First-principles data

With TASK, we obtain for an As_{Al} center in AlRu2Nb (Fm-3m, No. 225) (1/8 substitution) a density of states within about 0.4 eV of the Fermi level of 0.531 states/eV per atom.
With BLYP, we obtain for Co (Fm-3m) a density of states within about 0.4 eV of the Fermi level of 1.146 states/eV per atom, a spin polarisation near the Fermi level of -63.88 % and a largest spin moment on one atom of 1.624 μB. As measured, Co (cubic close-packed (fcc), nanocrystalline, Fm-3m) has an ordered moment of 1.8 μB (film, 21.6 nm, for Co, 300 K, SQUID magnetometry).
Calculations on a neutral V_{Sc} center (8-fold site) in Sc5As3 (P63/mcm, No. 193) (48-atom supercell) with HISS yield a density of states within about 0.4 eV of the Fermi level of 0.507 states/eV per atom.
Calculations on a neutral Cu_{Pt} center in Cu5NiPt2 (Pbam, No. 55) (32-atom supercell) with r²SCAN+rVV10 yield a density of states within about 0.4 eV of the Fermi level of 0.650 states/eV per atom.
With PBEsol, we obtain for L21 AlCo2Nb a density of states within about 0.4 eV of the Fermi level of 0.527 states/eV per atom, a spin polarisation near the Fermi level of 13.23 % and a largest spin moment on one atom of 0.992 μB. In experiments on it, the ordered moment is 0.67 μB (for Co).
With PBEsol, we obtain for Ti2N (P-3m1) a density of states within about 0.4 eV of the Fermi level of 0.816 states/eV per atom.
Calculations on a Bi_{Ca} center in Nb2CaSrO6 (I-42m, No. 121) (1/4 substitution) with r2SCAN yield a density of states within about 0.4 eV of the Fermi level of 0.323 states/eV per atom.
With PBEsol, we obtain for an Y_{Pt} center in Al3Pt2 (P-3m1, No. 164) (1/12 substitution) a density of states within about 0.4 eV of the Fermi level of 0.221 states/eV per atom.
Calculations on NiAl3 (Pnma) with PBEsol yield a density of states within about 0.4 eV of the Fermi level of 0.287 states/eV per atom.
Calculations on ordered YTe0.5Se0.5 (P4mm, No. 99) with LDA yield a density of states within about 0.4 eV of the Fermi level of 0.535 states/eV per atom.
With r2SCAN, we obtain for AgRh3Sr2Sb4 (P-4m2, No. 115) a density of states within about 0.4 eV of the Fermi level of 0.529 states/eV per atom.
With r2SCAN, we obtain for a Zn_{Al} center (12-fold site) in Al8Fe4Hf (I4/mmm, No. 139) (1/32 substitution) a density of states within about 0.4 eV of the Fermi level of 0.444 states/eV per atom, a spin polarisation near the Fermi level of -25.15 %, a net spin moment of the cell of 25.68 μB and a largest spin moment on one atom of 1.957 μB.
With PBEsol, we obtain for ZrSi2 (C2/c, No. 15) a density of states within about 0.4 eV of the Fermi level of 0.260 states/eV per atom.
With r²SCAN+SOC, we obtain for Pt4La2GeSi3 (P-4m2, No. 115) a density of states within about 0.4 eV of the Fermi level of 0.470 states/eV per atom.
With HSE06, we obtain for Ni5Pt2Co2 (C2/m, No. 12) (remark: doubtful: it relaxed to a cell whose proportions differ from the given one's by over 8%) a density of states within about 0.4 eV of the Fermi level of 0.261 states/eV per atom, a spin polarisation near the Fermi level of -17.43 % and a largest spin moment on one atom of 2.327 μB.
Calculations on ZrTiN (C2/m) with vdW-DF2 yield a density of states within about 0.4 eV of the Fermi level of 0.781 states/eV per atom.
Calculations on Ni substituting for Pt (4-fold site) in Y2Pt3ZnGa4 (C222) (1 in 9) with optB88-vdW yield a density of states within about 0.4 eV of the Fermi level of 0.506 states/eV per atom.
With r2SCAN, we obtain for In3ZnBa (I4mm, No. 107) a density of states within about 0.4 eV of the Fermi level of 0.340 states/eV per atom.
Calculations on an Al_{Sn} center (4-fold site) in Sn2Mg2Sr (Cmme, No. 67) (1/12 substitution) with r2SCAN yield a density of states within about 0.4 eV of the Fermi level of 0.199 states/eV per atom.
Calculations on ScGe2 (C2/c, No. 15) with r²SCAN+SOC yield a density of states within about 0.4 eV of the Fermi level of 0.389 states/eV per atom.
Calculations on a Cd_{Sn} center (site 1 of 2) in Sn3Cu4AgNi8 (Pmmm, No. 47) (1/6 substitution) with r2SCAN yield a density of states within about 0.4 eV of the Fermi level of 0.481 states/eV per atom.
Calculations on a Hf_{V} center (site 2 of 4) in V4CaO10 (Pm, No. 6) (1/8 substitution) with HSE06 yield a density of states within about 0.4 eV of the Fermi level of 0.022 states/eV per atom, a spin polarisation near the Fermi level of -52.75 %, a net spin moment of the cell of 1 μB and a largest spin moment on one atom of 0.767 μB.
Calculations on Mo11HfGe4 (Cc, No. 9) (two widely spaced dopants) with r²SCAN+SOC yield a density of states within about 0.4 eV of the Fermi level of 0.458 states/eV per atom.
With r2SCAN, we obtain for a Hf_{Ta} center (next to 4 Mo and 4 W) in ordered TaW0.75Mo0.25 (Pmmm, No. 47) (1/16 substitution) a density of states within about 0.4 eV of the Fermi level of 0.809 states/eV per atom.